Computed values

Ag3 In1 O2 (space group Cmce) / PBEsol / mass per unit volume: 7.036 g cm⁻³ / mean nearest-neighbour distance: 2.090 Å / cell length a: 6.276 Å / b-axis length: 7.765 Å / mean bond length between the Ag site and its 2 nearest neighbours: 2.057 Å
Cl2 Fe1 (space group R3̄m) / rev-vdW-DF2 / mass per unit volume: 3.439 g cm⁻³ / mean nearest-neighbour distance: 2.450 Å / cell length a: 3.473 Å / lattice parameter c: 17.57 Å / mean bond length between the Fe site and its 4 nearest neighbours: 2.450 Å [measured: density = 3.16 g/cm³ (CdCl2 type, artificial material), a = 3.593, c = 17.58 Å (lawrencite, rhombohedral)]
B2 CoAl (space group Pm3̄m) / LDA / mass per unit volume: 6.501 g cm⁻³ / mean nearest-neighbour distance: 2.425 Å / cell length a: 2.800 Å / mean bond length between the Co site and its 8 nearest neighbours: 2.425 Å [measured: density = 6.04 g/cm³ (cubic, theoretical density), a = 2.86 Å]
SnO2 (space group C2/c) / PBEsol / mass per unit volume: 5.186 g cm⁻³ / mean nearest-neighbour distance: 1.972 Å / cell length a: 9.769 Å / b-axis length: 5.526 Å / lattice parameter c: 7.298 Å / conventional unit cell angle β: 101.5 degrees [measured: SnO2 (rutile, P42/mnm): density = 6.994 g/cm³]
I2 Ni1 (space group C2/m) / rVV10 / mass per unit volume: 5.837 g cm⁻³ / mean nearest-neighbour distance: 2.762 Å / cell length a: 6.891 Å / b-axis length: 3.987 Å / lattice parameter c: 6.471 Å / conventional unit cell angle β: 90.14 degrees [measured: a = 6.765, b = 3.919 Å (quoted from Kuindersma, on the paper's own axes); I2 Ni1 (hexagonal, R-3m): density = 5.834 g/cm³]
Bi1 I1 Na1 Y1 (space group P4/mmm) / PBE / mass per unit volume: 5.720 g cm⁻³ / mean nearest-neighbour distance: 3.149 Å / cell length a: 4.454 Å / lattice parameter c: 6.554 Å / mean bond length between the Y site and its 6 nearest neighbours: 3.192 Å
ordered TiSi₀.₅Ge₁.₅ (space group Pc) / r2SCAN / mass per unit volume: 6.156 g cm⁻³ / mean nearest-neighbour distance: 2.580 Å / cell length a: 6.089 Å / b-axis length: 4.976 Å / lattice parameter c: 6.085 Å / conventional unit cell angle β: 91.15 degrees
Mg1 O1 (space group P4/mmm) / r2SCAN+rVV10 / mass per unit volume: 2.188 g cm⁻³ / mean nearest-neighbour distance: 1.976 Å / cell length a: 2.795 Å / lattice parameter c: 3.915 Å / mean bond length between the Mg site and its 4 nearest neighbours: 1.976 Å [measured: Mg1 O1 (periclase, Fm-3m): density = 3.6 g/cm³ (specific gravity)]
Fe1 O2 Pb1 (space group P4/mmm) / PBE / mass per unit volume: 8.560 g cm⁻³ / mean nearest-neighbour distance: 2.138 Å / cell length a: 3.893 Å / lattice parameter c: 3.776 Å / mean bond length between the Pb site and its 8 nearest neighbours: 2.712 Å
Nb1 O6 Ru1 Sr2 (space group P4/mmm) / PBE / mass per unit volume: 5.957 g cm⁻³ / mean nearest-neighbour distance: 2.137 Å / cell length a: 4.031 Å / lattice parameter c: 7.982 Å / mean bond length between the Nb site and its 6 nearest neighbours: 1.995 Å
Bi1 Ga1 (space group P4/nmm) / PBEsol / mass per unit volume: 8.995 g cm⁻³ / mean nearest-neighbour distance: 2.932 Å / cell length a: 4.652 Å / lattice parameter c: 4.755 Å / mean bond length between the Ga site and its 12 nearest neighbours: 3.331 Å
HgSnBi2 (space group R3m) / PBEsol / mass per unit volume: 8.144 g cm⁻³ / mean nearest-neighbour distance: 2.882 Å / cell length a: 4.797 Å / lattice parameter c: 22.63 Å / mean bond length between the Hg site and its 4 nearest neighbours: 2.855 Å